Computed values

MACE-MPA-0 (machine-learned potential) predicts that MoSi2-type Ti2Pd (I4/mmm) (+1.5% biaxial strain in the (001) plane) has an average volume per atom of 16 Å^3/atom. Measurements on unstrained Ti2Pd (I4/mmm) find a volume of 16.00 Å³/atom (diffraction).